DFT results

With r2SCAN, we obtain for tetragonal RbMgAs (P4/nmm) a volume of 28.7 Å³ per atom.
With PBEsol, we obtain for trigonal VTa3Nb2C3 (P3m1) an elastic constant C44 of 86.36 GPa, a Poisson's ratio (Hill average) of 0.300, a longitudinal speed of sound in a polycrystal of 5.950 km/s, a transverse speed of sound in a polycrystal of 3.183 km/s and an elastic Debye temperature of 447.7 K.
Calculations on trigonal Zr2S3Te (P3m1) (-0.5% biaxial strain in the (0001) plane) with r2SCAN+rVV10 (remark: without LO-TO splitting) yield a highest zone-center phonon of 335 cm⁻¹.
With LDA, we obtain for K3ClBr2 (P-3m1) a lowest optical phonon at the zone centre (negative if imaginary) of 66.64 cm⁻¹.
With r2SCAN, we obtain for rhombohedral CdHg6Te7 (R3m) (remark: without LO-TO splitting) a highest zone-center phonon of 147 cm⁻¹.
With HSE06, we obtain for cubic LuAl (Pm-3m) (remark: without LO-TO splitting) a highest zone-center phonon of 233 cm⁻¹.
With Stillinger-Weber (force field), we obtain for trigonal Cd6SSeTe4 (P3m1) a volume of 31.3 Å³ per atom.
Calculations on rhombohedral Ca2CdSeO6 (R-3) with r2SCAN yield a formation energy of -1.91 eV per atom.
With r2SCAN+D3(BJ), we obtain for trigonal GaGeP (P3m1) a volume of 20.9 Å³ per atom.
Calculations on rhombohedral BaSrAsI (R3m) (-0.8% biaxial strain in the (11-20) plane) with PBEsol yield an energy relative to the unstrained cell of 0.949 meV/atom and a mean in-plane stress, positive in tension of -0.445 GPa.
Calculations on tetragonal YFe2Ge2 (I4/mmm) with HSE06 (remark: doubtful: it relaxed to a cell whose proportions differ from the given one's by over 8%) yield a magnetic moment of 1.14 μB per atom.
Calculations on cubic Mg3HgSe4 (Pm-3m) with WC yield a calculated band gap of 0.00 eV.
With r2SCAN+rVV10, we obtain for cubic tungsten (Im-3m) (-0.5% uniaxial strain along [111]) a density of states within about 0.2 eV of the Fermi level of 0.398 states/eV per atom, a mean Fermi velocity of 8.739 10⁵ m/s, a Drude plasma energy (mean over directions) of 7.710 eV, a Drude plasma energy (in the basal plane) of 7.696 eV, a Drude plasma energy (along c) of 7.738 eV and a resistivity times mean free path, ρλ (mean over directions) of 8.622 10⁻¹⁶ Ω m². When W (Im-3m) is measured, the product of resistivity and mean free path is 10.1 10⁻¹⁶ Ω m² (film, by Fuchs' model, Fuchs-Sondheimer fit of resistivity against thickness). When unstrained W (Im-3m) is measured, the plasma energy is 6.4 eV and the plasma energy is 6.41 eV (Drude fit by eye to infrared optical constants).
Calculations on triclinic Ga4In2N2SbAs3 (P1) with PBEsol yield a formation energy of -0.16 eV per atom.
With HSE06, we obtain for MgCdZnO3 (P3m1) (-0.75% uniaxial strain along [1-100]) a calculated smallest direct gap of 1.990 eV.
With HSE06, we obtain for trigonal Sn4Ge7Si (P3m1) (-2% biaxial strain in the (0001) plane) a calculated band gap of 0.00 eV.
Calculations on orthorhombic zirconium germanate (Cmmm) (+0.75% biaxial strain in the (001) plane) with LDA yield a calculated band gap of 1.27 eV.
With LDA, we obtain for hexagonal Mg3Zr (P-6m2) a formation energy of 0.01 eV per atom.
Calculations on hexagonal LiTaO2 (P63/mmc) with MACE-MPA-0 (machine-learned potential) yield a formation energy of -2.42 eV per atom.
With PBEsol, we obtain for rhombohedral RbBa2TlI6 (R3) (remark: doubtful) a hole mass (harmonic mean over directions) of 4.173 m_e.
Calculations on tetragonal CdZn2S3 (I-4m2) (+1.5% biaxial strain in the (001) plane) with r2SCAN yield a strain normal to the (001) plane of -1.920 %.
With PET-OMAD-S (machine-learned potential), we obtain for orthorhombic TaNb2Ag6In3 (Cmmm) (remark: doubtful: the cell isn't fully relaxed) a bulk modulus of 115 GPa.
With PBEsol, we obtain for LaAgAl6 (P4/mmm) a lowest optical phonon at the zone centre (negative if imaginary) of 57.45 cm⁻¹, a resistivity from phonons at 300 K (in the basal plane) of 21.59 μΩ cm, a resistivity from phonons at 300 K (along c) of 41.99 μΩ cm, an electron-phonon coupling constant λ of 0.313 and an electrons' mean free path at 300 K of 9.690 nm.
With r2SCAN, we obtain for tetragonal Sr4Cd4SiGe3 (I4mm) a density of states within about 0.4 eV of the Fermi level of 0.202 states/eV per atom.
Calculations on orthorhombic BaRhSiGe2 (Fmm2) with PBEsol yield a volume of 20.0 Å³ per atom.
With r2SCAN+SOC, we obtain for rhombohedral Sc4Au3In (R-3m) (-2% biaxial strain in the (10-10) plane) a density of states within about 0.2 eV of the Fermi level of 0.657 states/eV per atom, an energy relative to the unstrained cell of 7.861 meV/atom and a mean in-plane stress, positive in tension of -3.093 GPa.
Calculations on monoclinic Mg2V2I3Br5 (Cm) with rVV10 (remark: not the ground state) yield a magnetic moment of 0.50 μB per atom.
With HSE06, we obtain for rhombohedral Al6Si5 (R-3c) a formation energy of 0.11 eV per atom.
Calculations on Sr2Zn3Al (P-6m2) with MACE-MPA-0 (machine-learned potential) yield a bulk modulus of 34 GPa.
Calculations on NaIBr2 (C2/m) with r2SCANh yield a volume of 37.0 Å³ per atom.
Calculations on GaBNSb (P3m1) (+3.6% biaxial strain in the (0001) plane, other dimensions held) with PBEsol yield a resistivity times mean free path, ρλ (in the basal plane) of 30.68 10⁻¹⁶ Ω m², an energy relative to the unstrained cell of 31.20 meV/atom and a mean in-plane stress, positive in tension of 8.440 GPa.
With LDA, we obtain for hexagonal ZrTaNb4N6 (P-6m2) a density of states within about 0.4 eV of the Fermi level of 0.257 states/eV per atom.